{"compound": "AgNa2I3", "space_group": "P-3m1, trigonal", "method": "MACE-MPA-0 (machine-learned potential)", "lowest zone-center optical phonon frequency (negative if imaginary) [cm^-1]": 31.17}
{"compound": "Nb2TiN3", "space_group": "I4/mmm", "method": "GGA-PBEsol", "average DOS within approximately ±0.2 eV of the Fermi level [states/eV per atom]": 0.458, "arithmetic mean of the Voigt and Reuss shear moduli [GPa]": 171.4, "VRH Young's modulus [GPa]": 437.0, "C11 [GPa]": 542.4, "C12 [GPa]": 296.8, "C13 [GPa]": 127.6}
{"compound": "Mn3SeO6", "space_group": "R3", "method": "GGA-PBEsol", "crystallographic density Dx [g/cc]": 5.279, "mean nearest-neighbour distance [Å]": 1.914, "length of lattice vector a [Å]": 5.183, "unit-cell edge length c [Å]": 13.78, "mean distance between the selenium site and the 6 closest atoms [Å]": 2.048}
{"compound": "In6N5P", "space_group": "Cm", "method": "PET-OMat-S (machine-learned potential)", "lowest zone-center optical phonon frequency (negative if imaginary) [cm^-1]": 52.39}
{"compound": "AlGa2As3", "space_group": "I-4m2, tetragonal", "system": "+2% biaxial strain in the (001) plane", "method": "PET-MAD-S 1.6 (machine-learned potential)", "cell volume per atom [Å3/atom]": 23}
{"compound": "delafossite CuScO2", "space_group": "R-3m, rhombohedral", "method": "GGA-PBEsol", "length of lattice vector a [Å]": 3.207, "unit-cell edge length c [Å]": 16.98, "crystallographic density Dx [g/cc]": 4.627, "mean nearest-neighbour distance [Å]": 1.890, "shortest Sc nearest-neighbour distance [Å]": 2.111, "longest Sc–X distance (X = first-shell neighbor) [Å]": 2.111, "experimental value": "a = 3.22, c = 17.099 Å (delafossite)"}
{"compound": "Zn3SiTe", "space_group": "Pmmm, orthorhombic", "method": "PET-MAD-S 1.6 (machine-learned potential)", "remark": "doubtful: it relaxed to a cell whose proportions differ from the given one's by over 8%", "enthalpy of formation [eV atom⁻¹]": 0.2}
{"compound": "Au3PdSr2Ge4", "space_group": "Ibam, orthorhombic", "system": "Ibam order with 25% unlike pairs", "method": "r²SCAN", "crystallographic density Dx [g/cc]": 9.183, "mean nearest-neighbour distance [Å]": 2.728, "length of lattice vector a [Å]": 10.28, "lattice parameter b [Å]": 12.77, "unit-cell edge length c [Å]": 6.404}
{"compound": "Hf4SSe7", "space_group": "Cm, monoclinic", "system": "-1.2% biaxial strain in the (100) plane", "method": "LAK", "remark": "doubtful", "me* [mₑ]": 0.45}
{"compound": "V2NbHfS8", "space_group": "P2/m, monoclinic", "method": "LDA", "length of lattice vector a [Å]": 6.070, "lattice parameter b [Å]": 3.257, "unit-cell edge length c [Å]": 10.57, "crystallographic density Dx [g/cc]": 5.004, "mean nearest-neighbour distance [Å]": 2.333, "conventional unit-cell parameter β [deg]": 90.08}
{"compound": "Ti3Zr2Ba2O12", "space_group": "R-3, rhombohedral", "method": "vdW-DF-cx", "remark": "doubtful: it includes the strain energy of another functional's geometry", "enthalpy of formation [eV atom⁻¹]": -3.5}
{"compound": "Nb2TaN3", "space_group": "P2_1/m, monoclinic", "system": "+2% uniaxial strain along [001]", "method": "WC", "average DOS within approximately ±0.4 eV of the Fermi level [states/eV per atom]": 0.420}
{"compound": "GeBiSbTe4", "system": "two-dimensional structure, +2% uniaxial strain in its plane, at right angles to a shortest lattice vector, other dimensions held", "method": "GGA-PBE", "remark": "doubtful", "conduction band minimum below the vacuum level [eV]": 5.1}
{"compound": "SnSi5C6", "space_group": "P3m1, trigonal", "method": "LAK", "calculated Eg (direct) [eV]": 3.183}
{"compound": "Sn2SiGeO8", "space_group": "Immm, orthorhombic", "system": "+1% biaxial strain in the (001) plane", "method": "GGA-PBE", "remark": "doubtful", "εs": 15}
{"compound": "SnGe5Si2", "space_group": "R3m, rhombohedral", "system": "+0.75% biaxial strain in the (0001) plane", "method": "GGA-PBE", "ε⊥ (normal to the (0001) plane) [%]": -0.320}
{"compound": "Ce3InO", "space_group": "Pm-3m", "method": "GGA-PBEsol", "crystallographic density Dx [g/cc]": 8.217, "mean nearest-neighbour distance [Å]": 2.605, "length of lattice vector a [Å]": 4.811, "mean distance between the cerium site and the 2 closest atoms [Å]": 2.406, "experimental value": "a = 4.997 Å (X-ray powder diffraction)"}
{"compound": "Li3InO2", "space_group": "Cmme, orthorhombic", "method": "MACE-MPA-0 (machine-learned potential)", "remark": "doubtful: it relaxed to a cell whose proportions differ from the given one's by over 8%", "maximum zone-centre vibrational frequency of the computational cell [cm^-1]": 749.0}
{"compound": "Al3GaP4", "space_group": "Cm, monoclinic", "method": "GGA-PBEsol", "enthalpy of formation [eV atom⁻¹]": -0.5}
{"compound": "Al4VNbSc2Sb4", "space_group": "C222, orthorhombic", "system": "+1.6% biaxial strain in the (010) plane", "method": "GGA-PBE", "average DOS within approximately ±0.4 eV of the Fermi level [states/eV per atom]": 0.546}
{"compound": "AlSr4SbO8", "space_group": "C2/m, monoclinic", "method": "GGA-PBE", "cell volume per atom [Å3/atom]": 14}
{"compound": "CaZrPd4P4", "space_group": "C2/m", "system": "-1% biaxial strain in the (100) plane", "method": "PW91", "average DOS within approximately ±0.2 eV of the Fermi level [states/eV per atom]": 0.347}
{"compound": "ZnNb3", "space_group": "Pmm2, orthorhombic", "method": "MACE-MPA-0 (machine-learned potential)", "cell volume per atom [Å3/atom]": 17}
{"compound": "Co7Mn", "space_group": "P4/mmm, tetragonal", "method": "LDA", "net magnetic moment μ [Bohr magnetons per atom]": 1.9}